DFT results

Formula & Symmetry & System & Method & Remark & Result & measured \\
\hline
Ba$_{3}$Sr$_{2}$SnS$_{6}$ & C2 & - & GGA-PBEsol & - & calculated band gap 1.72 eV & - \\
LaBiO$_{2}$Se & P2$_{1}$/m & - & MS-B86bl & - & volume 21.4 Å³/atom & - \\
wurtzite BN & - & - & PBEsol+D3(BJ) & - & volume 5.8 Å³/atom & BN (F-43m): volume 5.91 Å³/atom (diffraction) \\
La$_{3}$AlO & Pm-3m & [110], [001] shear strain component = +2.25% & GGA-PBEsol & - & lowest optical phonon at the zone centre (negative if imaginary) 87.90 cm⁻¹ & - \\
Ti$_{2}$NiPt & P4mm & - & GGA-PBEsol & without LO-TO splitting & highest zone-center phonon frequency 272 cm-1 & - \\
BaPt$_{3}$Ag$_{2}$ & P6/mmm & - & HSE & - & volume 20.3 Å³/atom & - \\
TiPtPd & P4/nmm & - & HSE & - & volume 15.3 Å³/atom & - \\
TiRhAs & F-43m & - & HSE & - & calculated smallest direct gap 2.487 eV & - \\